Calculated properties

crystal	space group	case	theory	remark	ΔE<sub>f</sub> [eV per atom]	experiment
Ru<sub>9</sub>Rh	P-6m2	-	PET-OMat-S (machine-learned potential)	-	0.0	-
Mg4SSeTe2	P1	-	PET-OMAD-S (machine-learned potential)	-	-1.0	-
Hf<sub>2</sub>Ti<sub>2</sub>CN<sub>3</sub>	R3m	-	PET-OMat-S (machine-learned potential)	-	-1.6	-
tetragonal BaTiO<sub>3</sub>	-	-	SevenNet-l3i5+D3(BJ) (machine-learned potential)	-	-3.2	formation enthalpy = -1659.8 kJ/mol (298 K)
MoTaTe<sub>4</sub>	P-6m2	-	rev-vdW-DF2	-	-0.3	-
Pb<sub>5</sub>S<sub>2</sub>Se<sub>2</sub>Te	I4mm	-	PET-MAD-S 1.6 (machine-learned potential)	-	-0.6	-
HfMoN<sub>2</sub>	P-3m1	-	DFT-PBEsol	-	-1.1	-
InCuO	Cmme	-	r2SCAN+D3(BJ)	doubtful: it includes the strain energy of another functional's geometry	-0.5	-
B<sub>2</sub>NSb	P-6m2	-	DFT (LDA)	-	1.5	-
GeSi2N4	I-42d	-	LAK	doubtful: it includes the strain energy of another functional's geometry	-0.8	-
CuInO<sub>2</sub>	P3m1	-	PW91	doubtful: it includes the strain energy of another functional's geometry	-1.0	-
Sr<sub>2</sub>PdO<sub>3</sub>	Immm	-	MACE-MPA-0 (machine-learned potential)	-	-2.2	-
Pb<sub>2</sub>TiMnO<sub>6</sub>	P4/mmm	-	RPBE	-	-1.8	-
TaS	Pnma	-	PET-MAD-S 1.6 (machine-learned potential)	-	-0.9	-
beta-Si<sub>3</sub>N<sub>4</sub>	-	started as P63/m	PET-OMAD-S (machine-learned potential)	-	-1.3	formation enthalpy = -828 kJ/mol (powder, 298.15 K, fluorine combustion calorimetry)
Cs<sub>2</sub>CdHgF<sub>6</sub>	Fm-3m	-	PBE+SOC	-	-2.4	-
AlGaPAs	Cm	-	DFT-PBEsol	-	-0.4	-
K<sub>3</sub>PS<sub>4</sub>	I-42m	-	DFT-PBEsol	doubtful: it includes the strain energy of another functional's geometry	-0.9	-
BeCd<sub>2</sub>S<sub>2</sub>Se	P3m1	-	DFT-PBE	-	-0.6	-
Ga<sub>2</sub>PAs	P3m1	-	DFT-PBE	doubtful: it includes the strain energy of another functional's geometry	-0.3	-
Sr<sub>2</sub>ZrRuO<sub>6</sub>	I4/m	-	DFT-PBE	-	-2.6	-
CsRbNaScF<sub>6</sub>	P4/nmm	-	PET-MAD-S 1.6 (machine-learned potential)	-	-3.6	-
Bi4P3Cl3	Cm	-	MACE-MPA-0 (machine-learned potential)	-	-0.3	-
TiTaAl<sub>4</sub>	Amm2	-	DFT (r2SCAN)	doubtful: it includes the strain energy of another functional's geometry	-0.3	-